Within PBE, FeCoPt$_{2}$ (I$\bar{4}$m2) is found to have a net moment of 1.36 μB per atom.

stannite Cu2MnSnS4 (I-42m) (+1.5% biaxial strain in the (001) plane) was studied in HSEsol, where its net moment equals 0.62 μB per atom. Measurements on unstrained Cu2MnSnS4 (I-42m) find a saturation moment per atom of 0.5875 μB (in a saturating field, 1.4 K, vibrating-sample magnetometry).